tetragonal YTi2AlC (P4/mmm, tetragonal); HSE06 hybrid DFT (remark: doubtful: it includes the strain energy of another functional's geometry); formation enthalpy: -0.5 eV/atom
vacancy-ordered double perovskite rubidium hexachlorostannate, +1% strain applied along the [001] axis; MACE-MPA-0 (machine-learned potential); mean atomic volume: 32 Å³/atom; vs measured: unstrained Rb2SnCl6 (Fm-3m): volume = 28.94 Å³/atom (diffraction)
trigonal NaLiGeF6 (P312, trigonal); PET-MAD-S 1.6 (machine-learned potential); lowest zone-center optical phonon frequency (negative if imaginary): 131.9 cm-1
rhombohedral Pt2Au3 (R-3m, rhombohedral), (0001) in-plane biaxial strain of +2%; MACE-MPA-0 (machine-learned potential); mean atomic volume: 17 Å³/atom
tetragonal MgIn2GeN4 (I-42m, tetragonal), (100) in-plane biaxial strain of -0.5%; r2SCAN meta-GGA; lowest zone-center optical phonon frequency (negative if imaginary): 143.1 cm-1
cubic Y3InO (Pm-3m, cubic); HSE06 hybrid DFT; density of states N(E) averaged over approximately EF ± 0.4 eV: 0.547 states/eV per atom
ZnAg2TiS4 (I-4); RS-DDH+SOC; calculated band gap: 2.0 eV
ZnScGaS3Te (P1); MACE-MPA-0+D3(BJ) (machine-learned potential); formation enthalpy: -1.0 eV/atom
monoclinic In3Al2As2NP2 (Cm, monoclinic); HSE06 hybrid DFT; formation enthalpy: -0.4 eV/atom
RuIr3 (Cmmm); DFT (PBEsol); room-temperature resistivity: 5 μΩ-cm
monoclinic Ga4N3P (Cm, monoclinic); r2SCAN+D3(BJ)-ATM; mean atomic volume: 13 Å³/atom
tetragonal YNi2In4 (I4/mmm, tetragonal); AM05; mean atomic volume: 19 Å³/atom
tetragonal Ti2TaLi (P4/mmm, tetragonal); HSE06 hybrid DFT; calculated band gap: 0.0 eV
Ti2Cd (Fmmm); AM05; calculated band gap: 0.0 eV
tetragonal MgLa2Y (P4/mmm, tetragonal); DFT-LDA; calculated band gap: 0.0 eV
orthorhombic NaLi2O9 (Imm2, orthorhombic); r2SCAN meta-GGA; lowest zone-center optical phonon frequency (negative if imaginary): 115.3 cm-1
monoclinic Mg2ZrS3O (Cm, monoclinic); r2SCAN meta-GGA; ε(0): 13
marcasite iron disulfide (Pnnm, orthorhombic), (001) in-plane biaxial strain of -0.75%; PBEsol+DMFT; maximum PM-phase persistent d-shell moment: 0.037 Bohr magnetons; maximum instantaneous local moment of a d shell: 1.411 Bohr magnetons
monoclinic TiTa4Mo (C2/m, monoclinic), uniaxial [100] strain of +1.5%, laterally clamped; HSE06 hybrid DFT; density of states N(E) averaged over approximately EF ± 0.2 eV: 0.924 states/eV per atom; energy relative to the unstrained structure: 3.590 meV/atom; longitudinal stress in uniaxial tension (+) or compression (−): 4.368 GPa
orthorhombic Ca2CdS3 (Immm, orthorhombic); r2SCAN+D3(BJ)-ATM; lowest zone-center optical phonon frequency (negative if imaginary): -108.3 cm-1
tetragonal BeRuTi2 (P4/mmm, tetragonal); PET-OMAD-S (machine-learned potential); mean atomic volume: 14 Å³/atom
trigonal VMoN2 (P-3m1, trigonal); HSE06 hybrid DFT; calculated band gap: 0.0 eV
Cd3ZnSe3Te (Pm); Stillinger-Weber (force field); mean atomic volume: 28 Å³/atom
HfSiC2 (P63mc); PBEsol on HSE06 bands + spin-orbit coupling; orientation-averaged electron mobility at room temperature: 260.6 cm2/V·s; mobility of electrons within the basal plane at room temperature: 382.1 cm2/V·s; μe along c at room temperature: 17.44 cm2/V·s; one-third of the trace of the hole mobility tensor at room temperature: 179.4 cm2/V·s; basal-plane μp at room temperature: 241.5 cm2/V·s; hole mobility μh along [001] at room temperature: 55.27 cm2/V·s
kotulskite (palladium monotelluride), (0001) in-plane biaxial strain of -0.5%; HSE06 hybrid DFT; lowest zone-center optical phonon frequency (negative if imaginary): 81.44 cm-1
trigonal HfZrTiSe6 (P312, trigonal), 1 GPa; r2SCAN+SOC (remark: doubtful: the gap is so narrow that the bands may be crossed or inverted); calculated lowest direct bandgap: 0.641 eV
CdSbP (I212121); SevenNet-l3i5 (machine-learned potential) (remark: without LO-TO splitting); highest Γ-point phonon frequency: 308 cm-1
monoclinic HfVSi2O7 (C2, monoclinic), 1.5 GPa; PBEsol+DMFT; calculated band gap: 3.2 eV
cubic LiRuGa2 (Fm-3m, cubic); r2SCAN meta-GGA; density of states N(E) averaged over approximately EF ± 0.2 eV: 0.401 states/eV per atom; average electron speed at the Fermi level: 7.355 10⁵ m/s; isotropically averaged Drude plasma energy: 6.732 eV; orientation-averaged ρλ product: 8.714 10⁻¹⁶ Ω m²
monoclinic ZrS3 (zirconium trisulfide) (P2_1/m, monoclinic), +1.5% strain applied along the [100] axis; rev-vdW-DF2; mean atomic volume: 21 Å³/atom
tetragonal Cs2GeCl5Br (I4mm, tetragonal); DFT (PBEsol) (remark: without LO-TO splitting); highest Γ-point phonon frequency: 296 cm-1
tetragonal HfCo2B2 (I4/mmm, tetragonal); HSE06 hybrid DFT (remark: without LO-TO splitting); highest Γ-point phonon frequency: 589 cm-1